Simulation summary

Q: What does DFT-HSE06 give for rhombohedral Al<sub>5</sub>As<sub>3</sub>Ga<sub>2</sub>P<sub>4</sub> (space group R3m)?
A: The computed bandgap energy is 1.92 eV.

Q: What does DFT-HSE06 give for rhombohedral ordered AlP<sub>0.2</sub>As<sub>0.8</sub> (space group R-3m)?
A: The computed bandgap energy is 0.00 eV.

Q: What does PBE0 give for tetragonal Be<sub>4</sub>HgS<sub>5</sub> (space group I-4)?
A: The computed bandgap energy is 4.94 eV.

Q: What does DFT (LDA) give for orthorhombic Al<sub>2</sub>CoSn (space group Cmcm)?
A: The computed bandgap energy is 0.00 eV.

As measured, unstrained Se2W (2H, P63/mmc) has a band gap of 1.3 eV (time-resolved ARPES).
Q: What does DD-RSH-CAM give for hexagonal Se<sub>2</sub>W (space group P-6m2) ((0001)-plane biaxial strain: +1.5%)?
A: The computed bandgap energy is 1.60 eV.

Task: estimate the PBEsol+DMFT result for monoclinic FeS<sub>5</sub>TeV<sub>2</sub> (space group Cm) (with the lattice vectors of FeNb<sub>2</sub>TeS<sub>5</sub>).
Answer: computed bandgap energy 0.00 eV

Task: estimate the BLYP result for CaCuBi (space group F-43m).
Answer: computed bandgap energy 0.00 eV

When unstrained O2Si (amorphous, fused silica) is measured, the band gap is 9.0 eV (298 K).
Task: estimate the B1WC result for high tridymite (O<sub>2</sub>Si) (strained +0.75% in shear between [11-20] and [0001]).
Answer: computed bandgap energy 7.21 eV